Compound; Space group; Case; observed; Functional; Remark; Calculated band gap [eV]
ordered In0.25Al0.75Sb; P1, #1; -; -; r²SCANh; -; 1.69
BiInRh; F-43m, #216; -; -; DFT (LDA); -; 0.00
AgInSTe; Cc, #9; (010) surface, 13.0 Å thick; -; DFT-HSE06; -; 1.85
CaGeIr2Si; I4mm, #107; -; -; DFT-PBEsol; -; 0.00
LaOSe; Cmce, #64; -; -; AM05; -; 0.43
RhPt3; P4/mmm; (110) surface, 3.9 Å film; -; DFT-PBEsol; -; 0.00
ordered PbS0.5Se0.5; Fmmm, #69; -; PbS0.5Se0.5 (alloy, Fm-3m): band gap 0.33 eV (300 K); DFT-HSE06; -; 0.83
AlGeSc; Cmcm, #63; (100) surface, 5.9 Å thick; -; mBEEF; -; 0.00
Ag2BRh4Sc2; I4/mmm, #139; -; -; DFT-HSE06; -; 0.00
BaCaSb; P4/nmm, #129; (100) surface, 12.3 Å thick; -; DFT (LDA); -; 0.00
As3CuGe2; Cc, #9; (010) surface, 11.9 Å thick; -; HSEsol; doubtful: so small a gap may close between the k-points; 0.06
BaIn2Ir; Cmcm, #63; (110) surface, 8.2 Å thick; -; HSEsol+SOC; -; 0.00
Ce2Fe3Ge9La; Fmm2, #42; -; -; DFT (LDA); -; 0.00
AgAl3Ni; R3m, #160; -; -; DFT (LDA); -; 0.00
CaLaIrCu; Amm2; (010) surface, 10.1 Å film; -; BEEF-vdW; -; 0.00
AgAu3; I4/mmm, #139; (100) surface, 4.1 Å thick; -; DFT-HSE06; -; 0.00
Au2Cs3I; C2/c, #15; -; -; DFT-HSE06; -; 3.39
Al2NbNiRu2; Amm2, #38; -; -; DFT (LDA); -; 0.00
AuPd8Zn2; C2/m, #12; (001) surface, 5.9 Å thick; -; HSE12; -; 0.00
BGa3P4; Amm2, #38; -; -; r²SCAN-L; -; 0.99
BaGe2Mg2; I4/mmm, #139; -; -; HSE03+SOC; -; 0.00
Ti2PdS6; P-1; -; -; rVV10; -; 0.35
PtV2; Fmmm, #69; (001) surface, 17.6 Å thick; -; DFT (LDA); -; 0.00
O6Ru2Zn; P4_2/mnm, #136; (001) surface, 9.1 Å thick; -; HSE12s; doubtful; 0.33